First-principles data

Ge2InSbSe5 (P3m1), neutral Ge interstitial, 36-atom cell by LDA → largest local magnetic moment (spin contribution) 0.000 Bohr magnetons
tetragonal CdCuF₄ (I4/mcm, tetragonal) by r2SCAN+rVV10 → largest local magnetic moment (spin contribution) 0.769 Bohr magnetons
tolbachite (CuCl₂) by r2SCAN+rVV10 → largest local magnetic moment (spin contribution) 0.551 Bohr magnetons; vs observed: ordered moment = 0.5 μB (for Cu, at 2 K, by neutron diffraction, on a powder)
tetragonal Ge₅HfN₈ (I-4, tetragonal), Ga atom occupying a Ge lattice site (GaGe) (site 2 of 2), 1 in 10 by PBEsol → largest local magnetic moment (spin contribution) 0.069 Bohr magnetons
rhombohedral NiO₈ICl (R3, rhombohedral) by r2SCAN → largest local magnetic moment (spin contribution) 1.658 Bohr magnetons
Co2Pd (P-3m1), under -1% of biaxial strain in the (0001) plane ({111} on the underlying cubic axes) by PBEsol → largest local magnetic moment (spin contribution) 1.738 Bohr magnetons
(100) O'3-NaNiO₂ surface, 10.0 Å film by r2SCAN → largest local magnetic moment (spin contribution) 0.854 Bohr magnetons
orthorhombic CoNiF₄ (Cmmm, orthorhombic) by PBE → largest local magnetic moment (spin contribution) 2.674 Bohr magnetons
orthorhombic HfWTi₂O₈ (Cmm2, orthorhombic) by PBEsol (remark: doubtful) → largest local magnetic moment (spin contribution) 0.323 Bohr magnetons
monoclinic Hf₂TiVO₈ (Cm, monoclinic) by PBE → largest local magnetic moment (spin contribution) 0.943 Bohr magnetons
rhombohedral InGa₃AlP₅ (R3m, rhombohedral), neutral P vacancy defect (VP) (site 3 of 5), 40-atom cell by r2SCAN+D3(BJ)-ATM → largest local magnetic moment (spin contribution) 0.064 Bohr magnetons
wolframite-type MnMoO₄ by PBEsol (remark: not the ground state) → largest local magnetic moment (spin contribution) 3.730 Bohr magnetons
Y6Sc6In3Si2N13 (P1), far pair by LDA → largest local magnetic moment (spin contribution) 0.000 Bohr magnetons
(11-20) O3-type NaCrS₂ surface, 3.5 Å film by PBEsol → largest local magnetic moment (spin contribution) 2.512 Bohr magnetons
SiO2 (P6322), Al substituting for Si, 1 in 12 by PBEsol (remark: doubtful: the cell's symmetry or starting geometry may have kept it from a lower structure) → largest local magnetic moment (spin contribution) 0.144 Bohr magnetons
Li4Mn3FeAs4O16 (Pm) by PBE (remark: not the ground state) → largest local magnetic moment (spin contribution) 4.129 Bohr magnetons, LiMnAsO₄–LiFeAsO₄ mixing energy (Pnma endmembers as reference) 1.283 meV per atom
InGaAl4N6 (P3m1), neutral Al vacancy (site 3 of 4), 36-atom cell by LAK → largest local magnetic moment (spin contribution) 0.494 Bohr magnetons
monoclinic VPt₂Se₆ (C2/m, monoclinic), freestanding sheet, 2 layers by r2SCAN+rVV10 (remark: doubtful: the cells may differ in a second way, such as a distortion that only some of them made, so their differences needn't come from the stated change) → largest local magnetic moment (spin contribution) 1.375 Bohr magnetons
rhombohedral Al₄P₃Sb (R3m, rhombohedral), S atom occupying a P lattice site (SP) (site 1 of 3), 1 in 12 by HSE06 → largest local magnetic moment (spin contribution) 0.037 Bohr magnetons
MnP₂GeSe₆, freestanding sheet by PBE+U → largest local magnetic moment (spin contribution) 4.475 Bohr magnetons
CdCl2-type NiCl₂ by r2SCAN → largest local magnetic moment (spin contribution) 1.598 Bohr magnetons; vs observed: ordered moment = 2.11 μB (CdCl2 type, for Ni)
GaTe, Bi atom occupying a Te lattice site (BiTe) in a sheet, 1 in 18 by rSCAN → largest local magnetic moment (spin contribution) 0.144 Bohr magnetons
BaMn2As2 (I4/mmm) by PBEsol → largest local magnetic moment (spin contribution) 3.076 Bohr magnetons; vs observed: ordered moment = 3.88 μB (tetragonal ThCr2Si2-type, for Mn, 10 K, neutron powder diffraction)
monoclinic Rb₂MnTe₂ (C2/c, monoclinic) by PBEsol → largest local magnetic moment (spin contribution) 4.203 Bohr magnetons